{"compound": "GaBF₄", "space_group": "I4̄2m", "method": "HSE", "calculated bandgap energy [eV]": 6.25}
{"compound": "RuCrZrTi", "space_group": "P4mm", "method": "GGA-PBEsol", "volume per atom [Å³/atom]": 15.3}
{"compound": "MoV₃Se₂Te₆", "space_group": "P3m1", "method": "rVV10", "volume per atom [Å³/atom]": 25.1}
{"compound": "SnLa₂PbO₆", "space_group": "R3", "method": "MACE-MPA-0 (machine-learned potential)", "minimum optical phonon frequency ω_min at the Γ point (imaginary modes negative) [cm^-1]": 80.29}
{"compound": "ZrBr₄", "space_group": "P2/c", "method": "rVV10", "formation energy per atom [eV atom⁻¹]": -1.70, "observed": "ZrBr4 (cubic, Pa-3): formation enthalpy -760.7 kJ/mol (298 K)"}
{"compound": "Ni2In-type CoMnGe", "system": "uniaxial strain ε = +3% along [112̄0]", "method": "SevenNet-0 (machine-learned potential)", "volume per atom [Å³/atom]": 12.5}
{"compound": "NbTaVC₃", "space_group": "P3̄m1", "method": "r2SCAN+rVV10", "formation energy per atom [eV atom⁻¹]": -0.65}
{"compound": "B₂Al₅As₄Sb₃", "space_group": "R3m", "method": "GGA-PBEsol", "volume per atom [Å³/atom]": 22.5}
{"compound": "CuGeNO", "space_group": "Pmmn", "method": "HSE", "volume per atom [Å³/atom]": 10.3}
{"compound": "GaKO₂", "space_group": "I4̄2d", "method": "r2SCAN+D3(BJ)", "hole eff. mass (directional harmonic avg.) [mₑ]": 3.573}
{"compound": "MgCaY₂Cs₂Se₆", "space_group": "Amm2", "method": "r²SCAN", "minimum optical phonon frequency ω_min at the Γ point (imaginary modes negative) [cm^-1]": 23.16, "average electronic part of the relative permittivity": 4.463, "directionally averaged long-wavelength refractive index": 2.112}
{"compound": "IrRh2Zn", "space_group": "I4/mmm", "method": "r²SCAN", "bulk resistivity at room temperature [μΩ·cm]": 10.2}
{"compound": "KMgAuSe2", "space_group": "P2/c", "method": "r²SCAN", "conduction-band effective mass [mₑ]": 0.36}
{"compound": "KMg4P3", "space_group": "P4/mmm", "method": "AM05", "remark": "doubtful", "hole eff. mass (directional harmonic avg.) [mₑ]": 0.743}
{"compound": "TiSnO₃", "space_group": "P2₁/m", "system": "biaxial ε_∥ = +1.2%, (010) plane", "method": "r2SCAN+rVV10", "strain energy [meV atom⁻¹]": 0.998, "avg. in-plane stress (+ = tension) [GPa]": 0.899}
{"compound": "Co₂BaGe₂", "space_group": "I4/mmm", "method": "BLYP", "density of states within about 0.2 eV of the Fermi energy [states/eV per atom]": 0.516}
{"compound": "In₅CuCa", "space_group": "P4/mmm", "method": "GGA-PBEsol", "density of states within about 0.2 eV of the Fermi energy [states/eV per atom]": 0.410, "polycrystalline shear modulus in the Voigt-Reuss-Hill approximation [GPa]": 16.44, "Hill Young's modulus E_H [GPa]": 44.70, "elastic modulus C11 [GPa]": 88.02, "elastic modulus C12 [GPa]": 29.19, "elastic modulus C13 [GPa]": 42.14}
{"compound": "CuIn", "space_group": "P6₃/mmc", "method": "SOGGA", "volume per atom [Å³/atom]": 18.1}
{"compound": "zinc-blende GaAs", "space_group": "F4̄3m", "system": "uniaxial strain ε = +2.4% along [111]", "method": "PET-OMat-S+D3(BJ) (machine-learned potential)", "minimum optical phonon frequency ω_min at the Γ point (imaginary modes negative) [cm^-1]": 253.8}
{"compound": "KSbTe₂", "space_group": "R3m", "method": "PET-MAD-S 1.6 (machine-learned potential)", "minimum optical phonon frequency ω_min at the Γ point (imaginary modes negative) [cm^-1]": 49.35}
{"compound": "ZnNiPtTi", "space_group": "I4̄m2", "system": "uniaxial strain ε = -1.5% along [100]", "method": "LAK", "avg. Fermi velocity v_F [10⁵ m/s]": 2.007}
{"compound": "InScSe₂", "space_group": "R3̄m", "method": "GGA-PBEsol", "bulk elastic modulus [GPa]": 47}
{"compound": "SnGeO2", "space_group": "P4/nmm", "system": "+1% uniaxial strain along [100]", "method": "rVV10", "volume per atom [Å³/atom]": 16.8}
{"compound": "RuMoVTi", "space_group": "F4̄3m", "method": "SG4", "elastic-constant Debye temperature T_D [K]": 470.3}
{"compound": "AgSrSb", "space_group": "P6₃mc", "system": "at the lattice parameters of CaAgSb", "method": "LAK", "calculated bandgap energy [eV]": 0.20}
{"compound": "Al₂ZrZn₃Ir₆", "space_group": "Immm", "method": "PET-OMat-S (machine-learned potential)", "volume per atom [Å³/atom]": 14.5}
{"compound": "Sb2Te2Se", "space_group": "Immm", "method": "HISS", "volume per atom [Å³/atom]": 31.1, "observed": "Sb2Te2Se (R-3m): volume 30.32 Å³/atom (302 K, diffraction)"}
{"compound": "wurtzite CdSe", "space_group": "P63mc", "system": "+1% biaxial strain in the (10-10) plane", "method": "PET-OMat-S (machine-learned potential)", "lattice thermal conductivity (κ_xx + κ_yy + κ_zz)/3 at 300 K [W/m-K]": 8.034, "phonon thermal conductivity κ_ph in the plane normal to c at 300 K [W/m-K]": 7.930, "c-axis κ_lat at 300 K [W/m-K]": 8.240, "orientation-averaged phonon thermal conductivity at 300 K for isotopically pure material [W/m-K]": 8.179, "observed": "unstrained CdSe (P63mc): thermal conductivity 9 W/(m K) (300 K, approximate); unstrained CdSe (hexagonal, point group 6mm, P63mc): thermal conductivity 6.2 W/(m K) (single crystal, in the basal plane, 293 K), thermal conductivity 6.9 W/(m K) (single crystal, along c, 293 K)"}
{"compound": "CuAuRb₂Te₂", "space_group": "C2/m", "method": "r²SCAN", "formation energy per atom [eV atom⁻¹]": -0.75}
{"compound": "InScN₂", "space_group": "Pmmm", "method": "GGA-PBEsol", "polycrystalline shear modulus in the Voigt-Reuss-Hill approximation [GPa]": 120.2, "Hill Young's modulus E_H [GPa]": 299.4, "Poisson's ratio (Hill)": 0.245, "v_L (polycrystal) [km/s]": 7.369, "transverse acoustic velocity v_T in polycrystalline form [km/s]": 4.282}
{"compound": "W2NbMo", "space_group": "P-1", "method": "r2SCAN+SOC", "volume per atom [Å³/atom]": 16.3}
{"compound": "HgCd₄SeTe₄", "space_group": "I4̄m2", "method": "Stillinger-Weber (force field)", "elastic modulus C44 [GPa]": 23.72, "Poisson's ratio (Hill)": 0.303, "v_L (polycrystal) [km/s]": 3.365, "transverse acoustic velocity v_T in polycrystalline form [km/s]": 1.789, "elastic-constant Debye temperature T_D [K]": 186.3}